Calculated properties

- EuNi₅As₃ (Cmcm): PBE+U lattice constant a 3.755 Å, lattice constant b 12.22 Å, lattice constant c 11.87 Å [expt.: a = 3.738, b = 12.198, c = 11.824 Å (orthorhombic LaCo5P3-type, 300 K, single crystal XRD, on the paper's own axes)]
- GeSc2Se2Te2 (C2), Imm2 order: PBEsol lattice constant a 7.986 Å, lattice constant b 11.14 Å, lattice constant c 5.602 Å, density 5.384 g/cm³, mean distance to the nearest neighbour 2.693 Å
- P₂TeO₈ (Pnnm), started as Pnnm: PBE+D3(BJ) lattice constant a 6.787 Å, lattice constant b 7.656 Å, lattice constant c 5.208 Å, density 3.897 g/cm³, mean distance to the nearest neighbour 1.582 Å, shortest distance from Te to another atom 1.948 Å
- Y₂CoZn₄Pb₄ (Pmm2), +2% biaxial strain in the (010) plane: PBE lattice constant a 4.526 Å, lattice constant b 4.469 Å, lattice constant c 12.44 Å, density 8.755 g/cm³, mean distance to the nearest neighbour 2.913 Å, shortest distance from Pb to its first shell of neighbours 2.706 Å